1. (001)-oriented orthorhombic PtSn4 surface (space group Ccce, #68), 12.8 Å thin film: r²SCAN work function 4.37 eV [experiment: PtSn4 (orthorhombic PtSn4, Ccce): work function = 4.7 eV (film, (010) face, photoemission secondary electron cut-off)]
2. hexagonal Co2Al5 (space group P63/mmc, #194), Zn-on-Al substitution (next to 10 Al and 3 Co), 1/20 substitution: MACE-MPA-0 (machine-learned potential) energy of substitution 0.39 eV